DFT results

monoclinic Au<sub>2</sub>GeSe<sub>3</sub> [Cm] by vdW-DF3-opt2 → electronic density of states near the Fermi level (within about 0.4 eV) 0.365 states/eV per atom
cubic Zn<sub>9</sub>Se<sub>8</sub> [Fm-3m] by DFT-HSE06 → electronic density of states near the Fermi level (within about 0.4 eV) 0.133 states/eV per atom
orthorhombic PdSn<sub>3</sub> [Cmce], +1% biaxial strain in the (001) plane by DFT (LDA) → electronic density of states near the Fermi level (within about 0.4 eV) 0.389 states/eV per atom
orthorhombic SrRuO<sub>3</sub>, +2.25% shear strain between [010] and [100] by DFT-PBEsol → electronic density of states near the Fermi level (within about 0.4 eV) 0.833 states/eV per atom, E(ε) − E(0) 1.207 meV atom⁻¹, tangential stress 1.459 GPa
hexagonal Zr<sub>5</sub>CdPb<sub>3</sub> [P6<sub>3</sub>/mcm], +1% biaxial strain in the (0001) plane, other dimensions held by DFT-r2SCAN → electronic density of states near the Fermi level (within about 0.4 eV) 0.739 states/eV per atom, E(ε) − E(0) 3.515 meV atom⁻¹, half-trace of the in-plane stress tensor (compression negative) 2.524 GPa
NbCo2 [P63/mmc], -1.6% biaxial strain in the (0001) plane by DFT-PBEsol → electronic density of states near the Fermi level (within about 0.4 eV) 1.482 states/eV per atom, spin polarisation in the vicinity of the Fermi level -0.82 %, maximum spin magnetic moment on a single atom 0.045 μ_B, E(ε) − E(0) 8.765 meV atom⁻¹, half-trace of the in-plane stress tensor (compression negative) -7.547 GPa
monoclinic Sr<sub>2</sub>VNbO<sub>6</sub> [C2/m], spins ferromagnetic by vdW-DF → electronic density of states near the Fermi level (within about 0.4 eV) 0.305 states/eV per atom
ScB12 [Fm-3m] by r²SCAN-L → electronic density of states near the Fermi level (within about 0.4 eV) 0.082 states/eV per atom
monoclinic HfZr<sub>3</sub>Si<sub>8</sub> [Cm], Cm order by BEEF-vdW → electronic density of states near the Fermi level (within about 0.4 eV) 0.276 states/eV per atom
monoclinic TiWNi<sub>2</sub>Si<sub>2</sub> [P2<sub>1</sub>/m], at 2.5 GPa by DFT (LDA) → electronic density of states near the Fermi level (within about 0.4 eV) 0.623 states/eV per atom
trigonal VPt<sub>2</sub>SSe<sub>5</sub> [P3m1], spins ferromagnetic by DFT (LDA) → electronic density of states near the Fermi level (within about 0.4 eV) 0.447 states/eV per atom, spin polarisation in the vicinity of the Fermi level 59.07 %, maximum spin magnetic moment on a single atom 1.344 μ_B
Ga2Al6P6BiSb [Cm], at 1.5 GPa by DFT-PBEsol (remark: doubtful: the average over energy may be far from the value at the Fermi level itself, and can even change the other way) → electronic density of states near the Fermi level (within about 0.4 eV) 0.123 states/eV per atom
hexagonal Pd<sub>5</sub>Cu<sub>3</sub> [P6<sub>3</sub>/mcm] by DFT-HSE06 → electronic density of states near the Fermi level (within about 0.4 eV) 0.449 states/eV per atom, ΔE (vs. P4/mmm phase) 123.7 meV atom⁻¹
tetragonal Rh<sub>4</sub>AuMg<sub>3</sub> [I4/mmm] by BEEF-vdW → electronic density of states near the Fermi level (within about 0.4 eV) 0.769 states/eV per atom
orthorhombic TiRhP [Pnma] by DFT-HSE06 → electronic density of states near the Fermi level (within about 0.4 eV) 0.201 states/eV per atom
tetragonal BaTa<sub>4</sub>O<sub>6</sub> [P4/mmm] by DFT-r2SCAN → electronic density of states near the Fermi level (within about 0.4 eV) 0.182 states/eV per atom, arithmetic mean of the Voigt and Reuss shear moduli 135.3 GPa, aggregate Young's modulus Y (VRH) 336.9 GPa, elastic stiffness c11 495.1 GPa, elastic stiffness c12 107.5 GPa, elastic stiffness c13 115.6 GPa
orthorhombic Ti<sub>5</sub>Ni<sub>3</sub>Pd<sub>3</sub>Al [Imm2], at 3 GPa by DFT-r2SCAN → electronic density of states near the Fermi level (within about 0.4 eV) 1.022 states/eV per atom
PuB2C [R-3m] by DFT-PBEsol → electronic density of states near the Fermi level (within about 0.4 eV) 1.298 states/eV per atom, spin polarisation in the vicinity of the Fermi level 80.66 %, maximum spin magnetic moment on a single atom 4.266 μ_B
Zr5Se8Te2 [P3m1] by DFT-HSE06 → electronic density of states near the Fermi level (within about 0.4 eV) 0.143 states/eV per atom
orthorhombic HfTe<sub>5</sub> [Cmcm], on the lattice of CrTe5 by BEEF-vdW → electronic density of states near the Fermi level (within about 0.4 eV) 0.194 states/eV per atom
In3AsSb2 [P-3m1], +1.6% uniaxial strain along [0001], other dimensions held by OFR2 → electronic density of states near the Fermi level (within about 0.4 eV) 0.536 states/eV per atom
rhombohedral SrNi<sub>4</sub>O<sub>8</sub> [R-3m] by WC → electronic density of states near the Fermi level (within about 0.4 eV) 0.589 states/eV per atom, spin polarisation in the vicinity of the Fermi level 27.12 %, maximum spin magnetic moment on a single atom 1.225 μ_B
trigonal WMo<sub>2</sub>O<sub>8</sub> [P-3m1], +1% biaxial strain in the (001) plane by rev-vdW-DF2 → electronic density of states near the Fermi level (within about 0.4 eV) 0.296 states/eV per atom, E(ε) − E(0) 1.397 meV atom⁻¹, half-trace of the in-plane stress tensor (compression negative) 1.396 GPa
tetragonal Mn<sub>2</sub>Ga<sub>5</sub> [P4/mbm], -1.5% biaxial strain in the (001) plane by DFT-HSE06 → electronic density of states near the Fermi level (within about 0.4 eV) 0.344 states/eV per atom, spin polarisation in the vicinity of the Fermi level -12.97 %, maximum spin magnetic moment on a single atom 3.659 μ_B [lab value: unstrained Mn2Ga5 (P4/mbm): ordered moment = 1.777 μB (for Mn, neutron diffraction)]